compound, space group, system, functional, result, measured
Lu2Cu3Ga5, P-4m2, -, DFT (r2SCAN), ΔH_f -0.43 eV per atom, -
Ti2Ga2Al, P4/m, -, DFT (r2SCAN), bulk modulus B 120 GPa, -
La3N2, C2/m, -, r²SCAN+rVV10, volumetric mass density 6.62 g/cm³; energy relative to competing phases 36 meV/atom; crystal binding energy relative to isolated atoms 5.71 eV per atom; D(E_F) 0.54 per eV per atom, -
ordered Sn0.25Ge0.75, P-4m2, Ni in dilute solid solution, DFT (r2SCAN), solution energy of Ni 0.92 eV; dissolution energy of nickel at saturation 1.44 eV; ΔV per Ni atom -23.1 Å3, -
α-GeSe, Pnma, -, optB86b-vdW, mean atomic volume 23.2 A^3/atom, volume 22.57 Å³/atom (diffraction)
BiTh2N2 (105), I4/mmm, -, DFT (r2SCAN), surface energy 0.99 J m-2, -
CaHg3Se4 (100), P-43m, -, r²SCAN+rVV10, surface energy 0.22 J m-2, -
Y2Te2S, Fddd, -, "derived from HSE06, and from the study of doping limits (r²SCAN+rVV10, against HSE06's band edges)", energy span from the hole-doping limit to the electron-doping limit 1.83 eV, -
W3Al2Si4, C2, (201) surface, DFT (r2SCAN), vacuum work function 4.52 eV, -
Ca16Ge15O46(CO2), P-1, -, r²SCANh, calculated E_g 3.59 eV, -
CeFe9Si4, I4/mcm, -, DFT (r2SCAN), ΔH_f -0.29 eV per atom, -
ordered Ga0.75Al0.25N, Pm, -, DFT (r2SCAN), bulk modulus B 201 GPa, -
La8Sn5Bi (110), I-4, -, r²SCAN+rVV10, surface energy 1.09 J m-2, -
YGa3S6, R-3, -, "the study of doping limits (r²SCAN, against HSE06's band edges)", n-type doping limit below the conduction band minimum 0.27 eV, -
Ag2MgSnS4, I-4, -, "the study of doping limits (r²SCAN+rVV10, against HSE06's band edges)", p-type doping limit relative to the valence band maximum 0.44 eV; n-type doping limit below the conduction band minimum 0.535 eV, -
Zn3TeSe2, Cc, Ge on Se's site, "r²SCAN+rVV10, against HSE06's band edges", donor depth below E_c 1.85 eV; defect emission peak energy 0.31 eV; classical capture barrier 0.08 eV, -
PtTe5, P2/m, -, DFT (r2SCAN), E_form of the lowest-energy stoichiometric antisite pair 0.98 eV, -
ordered Sn0.5Ge0.5O2, P-42_1m, -, DFT (r2SCAN), volumetric mass density 6.63 g/cm³; energy relative to competing phases 41 meV/atom; crystal binding energy relative to isolated atoms 4.89 eV per atom, -
MgBe2N2, P-3m1, -, DFT (r2SCAN), calculated E_g 4.78 eV, -
MgAg8Cd3In4, Pm-3m, -, DFT (r2SCAN), magnetization M 0.00 μB/atom, -
Ta2W5, R-3m, -, DFT-LDA, calculated E_g 0.00 eV, -
VPd2, Immm, -, DFT (r2SCAN), volumetric mass density 10.12 g/cm³; energy relative to competing phases -48 meV/atom; crystal binding energy relative to isolated atoms 4.60 eV per atom; D(E_F) 0.63 per eV per atom, -
Au7PS6, P2_13, -, DFT (r2SCAN), magnetization M 0.00 μB/atom, -
ZrPd2Si2, I4/mmm, (102) surface, DFT (r2SCAN), vacuum work function 4.20 eV, -